Simulation summary

Calculations on In5As2Sb3 (No. 160) with PET-OMat-S (machine-learned potential) yield an elastic constant C44 of 15.91 GPa.

Calculations on TiNb5C3N3 (No. 8) with GGA-PBEsol yield a density of states within about 0.4 eV of the Fermi level of 0.394 states/eV per atom.

Calculations on HfTa2NbC4 (No. 8) with PET-MAD-S 1.6 (machine-learned potential) yield a bulk modulus of 251 GPa.

Calculations on Cu2ZnSnSe4 (No. 121) (biaxially strained by +1% in the (100) plane) with HSEsol yield a computed band gap of 0.36 eV. Measurements on unstrained Cu2ZnSnSe4 (tetragonal, I-4) find a band gap of 1.0 eV.

Calculations on TiPdSi2 (No. 11) (biaxially strained by +1.6% in the (100) plane) with GGA-PBE yield a volume of 15.4 Å³ per atom.

Calculations on Co2Mn (No. 140) with PET-OMat-S (machine-learned potential) yield a formation energy of 0.32 eV per atom.

Calculations on a sheet of InTeI (uniaxially strained by +3% along a shortest lattice vector) with HSE06@PBE yield an electron affinity of 4.16 eV.

With PBE+D3(BJ), we obtain for SnO (No. 31) (-1% [001] uniaxial strain) a hole mass (harmonic mean over directions) of 0.897 m_e.

With GGA-PBE, we obtain for Zn2GaAl3O8 (Cm) (-3% uniaxial strain along [001], other dimensions held) (remark: doubtful) a hole mass (harmonic mean over directions) of 1.515 m_e.

Calculations on A7 Sb (under 8 GPa) with GGA-PBE (remark: without LO-TO splitting) yield a highest zone-center phonon of 105 cm⁻¹. Measurements on Sb (A7 (Sb-I), R-3m) at ambient pressure find a highest zone-centre phonon of 149.8 cm⁻¹ (300 K, Raman spectroscopy).

With GGA-PBE, we obtain for a sheet of Pt2S3Se (remark: doubtful) an ionization energy of 5.89 eV.

With PBE+D3(BJ), we obtain for Bi4Sb2Te5Se (No. 156) a formation energy of -0.19 eV per atom.

Calculations on Ca2N (R-3m) (at 3 GPa) with GGA-PBE yield a volume of 22.3 Å³ per atom. In experiments on Ca2N (R-3m) at ambient pressure, the volume is 24.02 Å³/atom (298 K, diffraction).

With SCAN, we obtain for Zr5C2N3 (No. 166) a volume of 12.4 Å³ per atom.

With GGA-PBE, we obtain for a sheet of Pt3TeSSe4 (uniaxially strained by -0.8% along a shortest lattice vector) a computed band gap of 1.02 eV.

With r2SCAN+D3(BJ), we obtain for cubic CsCdCl3 (No. 221) (biaxially strained by -3% in the (001) plane) a volume of 27.5 Å³ per atom. Measurements on unstrained CsCdCl3 (Pm-3m) find a volume of 28.12 Å³/atom (diffraction).

With MACE-MPA-0 (machine-learned potential), we obtain for ScAl3O6 (Cm) (remark: without LO-TO splitting) a highest zone-center phonon of 792 cm⁻¹.

With optB88-vdW, we obtain for Sr3Fe2O5Br2 (No. 139) (remark: not the ground state) a density of states within about 0.4 eV of the Fermi level of 0.336 states/eV per atom, a spin polarisation near the Fermi level of -25.65 % and a largest spin moment on one atom of 3.286 μB. Measurements on it find an ordered moment of 4.08 μB (for Fe, 4 K, neutron powder diffraction).

Calculations on Hg6Sn2Se7Te (No. 6) with r²SCAN yield a density of states within about 0.4 eV of the Fermi level of 0.232 states/eV per atom.

Calculations on half-Heusler HoPtBi with GGA-PBEsol yield a largest spin moment on one atom of 3.611 μB.

With PET-OMat-S (machine-learned potential), we obtain for Sn5S3Te2 (No. 139) a volume of 28.2 Å³ per atom.

With r²SCAN, we obtain for Ta2Si4CGe5 (P3m1) (remark: doubtful: it relaxed to a cell whose proportions differ from the given one's by over 8%) a density of states within about 0.4 eV of the Fermi level of 0.519 states/eV per atom.

With GGA-PBE, we obtain for La3YO6 (Cm) a lattice constant a of 13.87 Å, a lattice constant b of 3.902 Å, a lattice constant c of 6.680 Å, a density of 6.274 g/cm³, a mean distance to the nearest neighbour of 2.349 Å and a β of the conventional cell of 118.2 °.

Calculations on PbSn2Se3 (No. 164) (-1.5% [0001] uniaxial strain) with GGA-PBEsol (remark: without LO-TO splitting) yield a highest zone-center phonon of 158 cm⁻¹.

With GGA-PBEsol, we obtain for Cd2SSe (No. 1) a volume of 26.5 Å³ per atom.

Calculations on Ge3Si (No. 164) (-0.8% [0001] uniaxial strain) with PET-OMAD-S (machine-learned potential) yield a lowest optical phonon at the zone centre (negative if imaginary) of 51.89 cm⁻¹.

Calculations on HfTa2C3 (No. 139) with MACE-MPA-0 (machine-learned potential) yield a bulk modulus of 343 GPa.

Calculations on Ni2OSI2 (No. 25) with LDA (VWN) yield a density of states within about 0.2 eV of the Fermi level of 0.547 states/eV per atom.

Calculations on Fe2Pt3Co3 (No. 99) (ε_biax = +2.4% in the (001) plane, all other strains zero) with GGA-PBEsol yield a density of states within about 0.2 eV of the Fermi level of 0.872 states/eV per atom, a spin polarisation near the Fermi level of -47.82 %, a largest spin moment on one atom of 2.961 μB and a mean in-plane stress, positive in tension of 11.26 GPa.

Calculations on AlGa3O6 (No. 146) with SevenNet-0 (machine-learned potential) yield a volume of 9.7 Å³ per atom.

Calculations on rutile-type ZrO2 (P42/mnm) (+0.5% biaxial strain in the (001) plane) with GGA-PBEsol yield a static dielectric constant of 36.2. In experiments on unstrained ZrO2 (phase not stated), the static permittivity is 25 (approximate value).

Calculations on LuInGa2O6 (No. 146) with PBEsol+D3 yield an electron effective mass of 0.25 electron masses.